{"compound": "fluorite-type FeSi2", "system": "+0.5% (111) biaxial strain", "method": "r2SCAN-L", "calculated band gap [eV]": 0.00, "lab value": "unstrained FeSi2 (β, orthorhombic, Cmce): band gap 0.87 eV (298 K, direct)"}
{"compound": "VMo2TaS8", "space_group": "Pmm2", "method": "r2SCAN+rVV10+SOC", "calculated band gap [eV]": 0.00}
{"compound": "KSeO2F", "space_group": "P21/m", "system": "+0.8% strain applied along the [100] axis", "method": "HSE06", "calculated band gap [eV]": 5.20}
{"compound": "ZrSSe", "space_group": "P3m1", "method": "MS-PBEl", "calculated band gap [eV]": 0.86, "lab value": "ZrSSe (alloy, P-3m1): band gap 1.32 eV (optical absorption)"}
{"compound": "Ta4W4CuRu", "space_group": "Cmmm", "method": "LDA", "calculated band gap [eV]": 0.00}
{"compound": "TiIrGe", "space_group": "P-6m2", "system": "-1.5% strain applied along the [0001] axis", "method": "HSE06", "calculated band gap [eV]": 0.00, "lab value": "unstrained TiIrGe (Pnma): band gap 0 eV (a metal, no gap)"}
{"compound": "Rb2SCl6", "space_group": "Fm-3m", "method": "HSE06", "calculated band gap [eV]": 2.86}
{"compound": "In2B2AsSb3", "space_group": "Pmm2", "method": "HSE06", "calculated band gap [eV]": 0.00}
{"compound": "CsInS2", "space_group": "R-3m", "method": "LDA", "calculated band gap [eV]": 1.59}
{"compound": "Rb2SeBr4", "space_group": "I4/mmm", "method": "evGW0@r2SCAN", "calculated band gap [eV]": 4.46}
{"compound": "CaMg3SnN4", "space_group": "Cm", "method": "HSE06", "calculated band gap [eV]": 1.99}
{"compound": "MgAgZn2Se4", "space_group": "I-42m", "method": "HSE06", "calculated band gap [eV]": 0.00}